PET-OMAD-S (machine-learned potential) gives tetragonal MoAs in I41md, #109 a modulus of rigidity (Hill average) of 68.77 GPa, a Young's modulus (Voigt–Reuss–Hill average) of 184.0 GPa, a stiffness matrix element C11 of 270.8 GPa, a stiffness matrix element C12 of 178.4 GPa, a stiffness matrix element C13 of 144.9 GPa and a stiffness matrix element C33 of 236.5 GPa.

PBE+D4 gives cubic AlAs (-1.6% biaxial strain in the (110) plane) an atomic volume of 22 Å³ per atom. In experiments on unstrained AlAs (F-43m), the volume is 22.67 Å³/atom (diffraction).

r2SCAN predicts that tetragonal RuCuNb2 in P4/mmm, #123 has a DOS near EF (about ±0.2 eV) of 0.749 states/eV per atom, an avg. Fermi velocity vF of 3.229 10⁵ m/s, a modulus of rigidity (Hill average) of 48.28 GPa, a Young's modulus (Voigt–Reuss–Hill average) of 134.3 GPa, a stiffness matrix element C11 of 264.1 GPa and a stiffness matrix element C12 of 172.4 GPa.

PBE gives γ-TiCu in P4/nmm a DOS near EF (about ±0.2 eV) of 0.624 states/eV per atom and an avg. Fermi velocity vF of 3.792 10⁵ m/s.

r2SCAN predicts that Ti2Cd in I4/mmm has a bulk resistivity × MFP, basal plane of 16.07 10⁻¹⁶ Ω m² and a ρλ along the c-axis of 30.55 10⁻¹⁶ Ω m².

PBEsol predicts that MgGeN2 in R3m (-1.2% biaxial strain in the (0001) plane) has a transverse wave speed cT in a polycrystalline solid of 4.002 km s⁻¹ and an elastic Debye temperature θD of 585.4 K.

PBEsol gives cubic Sr6SnPbO2 in Fm-3m, #225 a theoretical energy band gap of 0.0 eV.

HSE03 predicts that cubic Cu2O in Pn-3m, #224 (+1% uniaxial strain along [001]) has a theoretical energy band gap of 1.8 eV. As measured, unstrained Cu2O (Pn-3m) has a band gap of 2.2 eV (0 K).

PBEsol+SOC predicts that IrCu in P-6m2 has a DOS near EF (about ±0.2 eV) of 1.149 states/eV per atom and an avg. Fermi velocity vF of 2.699 10⁵ m/s.

CHGNet 0.3.0 (machine-learned potential) gives rock-salt ZrN in Fm-3m, #225 (-3% biaxial strain in the (001) plane, other dimensions held) (remark: without LO-TO splitting) a maximum zone-center phonon frequency (no LO-TO splitting) of 314 cm⁻¹.

PBEsol gives TiAgIr2 in P4/mmm (on the lattice of TiAgAl2) a bulk resistivity × MFP, basal plane of 9.115 10⁻¹⁶ Ω m² and a ρλ along the c-axis of 15.02 10⁻¹⁶ Ω m².

PBE+rVV10L predicts that tetragonal Hf2Au in I4/mmm, #139 (+2.4% biaxial strain in the (001) plane, other dimensions held) has a DOS near EF (about ±0.2 eV) of 0.400 states/eV per atom, an avg. Fermi velocity vF of 4.376 10⁵ m/s, an E_strain of 20.42 meV atom⁻¹ and a mean biaxial stress (tension positive) of 6.462 GPa.